First-principles data

## Fe2Co3Pt in Cmmm, -0.8% biaxial strain in the (100) plane
PET-OMat-S (machine-learned potential) results
volume per atom: 12.1 A^3/atom

## monoclinic Hf2Ti3N5 in C2/m, no. 12
SCAN results
DOS within ~0.2 eV of EF: 0.401 states/eV per atom

## TiGe2O6 in C2, +1.5% uniaxial strain along [001]
DFT-PBEsol results
unit-cell edge length a: 9.494 angstrom
lattice parameter b: 4.977 angstrom
lattice constant c: 5.866 angstrom
theoretical density: 3.465 g/cm3
average nearest-neighbour interatomic distance: 1.755 angstrom
shortest Ge–neighbor distance in the first coordination shell: 1.741 angstrom

## monoclinic Zr4PtZn in C2/m, no. 12
DFT-PBEsol results
volume per atom: 19.6 A^3/atom

## cubic WO3, +1.2% uniaxial strain along [111]
DFT (r2SCAN) results
remark: without LO-TO splitting
highest-frequency Γ mode without LO–TO splitting: 598 1/cm

## rhombohedral Sc3BiO6 in R-3, no. 148, R3 order with 12% unlike pairs
DFT-PBE results
calculated E_gap: 3.09 eV

## tetragonal Ba2FeNbO6 in P4/mmm, no. 123
MACE-MPA-0 (machine-learned potential) results
remark: not the ground state
GH: 77.55 GPa
Young's modulus E in the Hill approximation: 196.0 GPa
elastic stiffness c11: 257.2 GPa
elastic stiffness c12: 92.03 GPa
elastic stiffness c13: 92.91 GPa
elastic stiffness c33: 186.9 GPa

## CeO2 in P42/mnm
DFT-PBE results
volume per atom: 16.1 A^3/atom
experiment: CeO2 (Fm-3m): volume 13.19 Å³/atom (295 K, diffraction)

## hexagonal Co2Si in P-62m, no. 189, at 5 GPa
DFT (r2SCAN) results
net magnetization: 0.68 μ_B/atom

## orthorhombic LuMnSi2 in Pnma, no. 62
DFT-PBE results
net magnetization: 0.00 μ_B/atom

## orthorhombic SrSc2HfO6 in Imm2, no. 44, +1.5% biaxial strain in the (001) plane, other dimensions held
DFT-PBEsol results
average electron effective mass: 1.38 m_0

## SrGa2In2 in Imm2
DFT-PBEsol results
DOS within ~0.2 eV of EF: 0.309 states/eV per atom

## monoclinic W2MoReTe8 in Pm, no. 6, +0.8% uniaxial strain along [100]
PBE+D3(BJ) results
first-shell W bond distance (max.): 2.857 angstrom
average transverse strain: -0.256 %

## orthorhombic CoNiGeSi in Pmc2_1, no. 26
DFT (LDA) results
unit-cell edge length a: 3.227 angstrom
lattice parameter b: 5.732 angstrom
lattice constant c: 5.185 angstrom
theoretical density: 7.560 g/cm3
average nearest-neighbour interatomic distance: 2.262 angstrom
shortest Ni–neighbor distance in the first coordination shell: 2.293 angstrom

## cubic Pb2WReO6 in Fm-3m, no. 225
DFT-PBEsol results
volume per atom: 12.6 A^3/atom

## GaScAl2N4 in R-3m
PET-OMat-S (machine-learned potential) results
volume per atom: 9.5 A^3/atom